| Crystal | Symmetry | Method | Enthalpy of formation [eV atom⁻¹] | observed |
|---|---|---|---|---|
| K2WBr6 | No. 87 | r2SCAN+rVV10 | -1.22 | K2WBr6 (phase not stated): formation enthalpy = -1085 kJ/mol (single crystal, 298 K) |
| Co3GaGe2 | No. 191 | DFT-r2SCAN | -0.12 | - |
| PdTeSe | No. 156 | DFT-r2SCAN | -0.32 | - |
| rubidium tetrafluoroferrate(III) | No. 127 | DFT-r2SCAN | -2.82 | - |
| BaSrH2Cl2 | No. 129 | DFT-HSE06 | -1.70 | - |
| Mn(BF4)F | No. 36 | r2SCAN+U | -3.01 | - |
| AuRu(CN)3 | No. 12 | DFT-r2SCAN | 0.47 | - |
| full-Heusler Co2MnSi | - | DFT-PBE | -0.43 | formation enthalpy = -169 kJ/mol (at 298 K, by direct synthesis calorimetry) |
| OsSbO4 | No. 15 | DFT-r2SCAN | -1.25 | - |
| BiSF | R-3m | r2SCAN+D4 | -1.35 | - |
| K2OsI6 | No. 14 | r2SCAN+rVV10 | -0.70 | - |
| ordered Mg0.3Zn0.7Te | No. 115 | DFT-PBEsol | -0.52 | - |